ordered In0.2Ga0.4Al0.4Sb(11-20) surface (R3m) (t_film = 6.7 Å) was studied in r2SCAN, where its ionization potential equals 4.94 eV.
Ag3Pt (Pm-3m) was studied in EAM (force field), where its energy of mixing from Pt and Ag in the Fm-3m structure equals 239.8 meV/atom.
CaBe2Ge2-type LaNi2As2(100) surface (t_film = 6.4 Å) was studied in PBE, where its work function equals 3.89 eV.
Within LDA, a carbon dopant on a germanium site (C_{Ge}) in GeSi5 (P-1) (1 in every 4 substituted) (remark: doubtful: it includes the strain energy of another functional's geometry) is found to have a substitution energy of 1.66 eV.
The (11-20) surface of InBAsBi (R3m) (6.2 Å film) was studied in PBE, where its surface energy equals 0.40 J/m2.
Within MACE-MPA-0 (machine-learned potential), a neutral vacant silicon site (Va_{Si}) (site 1 of 2) in ordered Si0.5Ge0.5 (P63mc) (Ge-rich limit, 32-atom supercell) is found to have a formation energy of 2.04 eV.
A neutral vacant nitrogen site (Va_{N}) in HfZrCN (R3m) (relative to the pure elements, supercell of 28 atoms) was studied in MACE-MPA-0 (machine-learned potential), where its formation energy equals 3.49 eV.
Within PBEsol, the (100) surface of CoSb2O6 (P42/mnm) (7.0 Å film) is found to have a magnetic moment of 0.34 μB/atom.
Within PBE, a neutral Al vacancy (6-fold site) in InGaAl2O6 (Cm) (30-atom cell, from the pure elements) (remark: doubtful: it includes the strain energy of another functional's geometry) is found to have a formation energy of 11.76 eV.
An arsenic dopant on a selenium site (As_{Se}) in MoReS3Se (P3m1) (1 in every 4 substituted) was studied in r²SCAN+D3(BJ)-ATM+SOC (remark: doubtful: it includes the strain energy of another functional's geometry), where its substitution energy equals -0.44 eV.
Neutral antisite magnesium on the cadmium sublattice (Mg_{Cd}) in ordered Mg0.75Cd0.25O (Pm-3m) (relative to the pure elements, supercell of 32 atoms) was studied in PBEsol (remark: doubtful), where its formation energy equals -4.54 eV.
Within PET-OMat-S (machine-learned potential), Au2As2P (C2/m) is found to have a bulk modulus of 64 GPa.
As measured, Al (Fm-3m) has a mean surface energy of 1.08 J/m² (polycrystal). Within LDA, fcc Al(001) surface (t_film = 16.1 Å) is found to have a surface energy of 1.16 J/m2.
Within r2SCAN, a neutral F vacancy in K2TiF6 (P-3m1) (27-atom cell) is found to have a net spin moment of the cell of 1 μB and a largest spin moment on one atom of 0.383 μB.
In experiments on Al2O3 (phase not stated), the electron affinity is 1.92 eV. Within LDA, Al2O3(11-20) surface (R3m) (t_film = 9.1 Å) is found to have an electron affinity of 3.75 eV.
ScInO3(0001) surface (R-3) (t_film = 18.9 Å) was studied in r²SCAN+rVV10, where its ionization potential equals 6.43 eV.
Experiment gives LaAlO3 (R-3c) a refractive index of 2 (at 1240 nm, spectroscopic ellipsometry). Experiment gives LaAlO3 (perovskite, R-3c) an electronic permittivity of 4.51 (single crystal, FTIR reflectivity with factorized TO-LO fit). Within PBE, LaAlO3 (I4/mcm) is found to have a mean electronic relative permittivity of 4.716, a long-wavelength refractive index (mean over directions) of 2.172 and a birefringence (extraordinary less ordinary index) of 0.035.
An aluminum dopant on a silicon site (Al_{Si}) (site 2 of 4) in Ir2PtNiSi4 (Pm) (1 in every 16 substituted) was studied in vdW-DF2, where its density of states within about 0.4 eV of the Fermi level equals 0.259 states/eV per atom.
Mg4CdZnO6 (P-3m1) was studied in PBEsol, where its calculated widest gap near the Fermi level equals 2.188 eV and its calculated gap between filled and empty levels equals 2.188 eV.
Measurements on bulk La (fcc, Fm-3m) find a band gap of 0 eV (a metal, no gap). The (001) surface of fcc La (Fm-3m) (10.3 Å film) was studied in LDA, where its calculated band gap equals 0.00 eV.
ordered Sb4Te1.5Se1.5 (C2/m) was studied in PET-OMAD-S+D3(BJ) (machine-learned potential), where its volume equals 27.5 Å³/atom.
Neutral antisite manganese on the indium sublattice (Mn_{In}) in spinel MnIn2O4 (relative to the pure elements, supercell of 28 atoms) was studied in MS2 (remark: doubtful: it includes the strain energy of another functional's geometry), where its formation energy equals -0.27 eV.
A neutral vacant hydrogen site (Va_{H}) in a sheet of LiOH (relative to the pure elements, supercell of 24 atoms) was studied in revPBE (remark: doubtful: it includes the strain energy of another functional's geometry), where its formation energy equals 2.87 eV.
Within SCAN, a 2D slab of ordered HfS1.5Se0.5 is found to have an ionization potential of 6.36 eV.
Within PBE, a neutral vacant titanium site (Va_{Ti}) in Ti4H5 (P-42m) (36-atom simulation cell) is found to have a mean outward shift of the defect site's first shell of neighbours of -0.129 Å and a largest shift of a host atom of 0.236 Å.
Within WC, a (111) film of NiTi2 (about 10 Å thick, with Mo for the outermost Ti) is found to have a work function of 4.58 eV.
Measurements on SiC (F-43m) find a band gap of 2.2 eV (3C, 298 K). Within HSE06, β-SiC is found to have a calculated band gap of 2.25 eV.
Within HSEsol, MgSnSSe(11-20) surface (R3m) (t_film = 7.8 Å) is found to have an ionization potential of 5.10 eV.
Within HSE06@PBE, ordered Sn0.5Ge0.5O2(110) surface (I41md) (t_film = 6.9 Å) is found to have an ionization potential of 9.26 eV.
Within PBEsol, PtNiCu2(110) surface (Pmm2) (t_film = 4.2 Å) is found to have a mean distance to the nearest neighbour of 2.512 Å, a distance between the film's outermost nuclei of 2.161 Å and a shortest distance between two atoms of 2.462 Å.
Within r2SCAN, a molybdenum dopant on a niobium site (Mo_{Nb}) in Nb2CIn MAX phase (1 in every 16 substituted) is found to have a lattice constant a of 3.179 Å, a lattice constant c of 14.40 Å, a mean distance from the doped site to its 3 nearest neighbours of 2.157 Å and a change in volume per atom of -0.591 %.
Within PBE, ordered Zr0.5Ti0.5Ge (R-3m) is found to have a calculated band gap of 0.00 eV.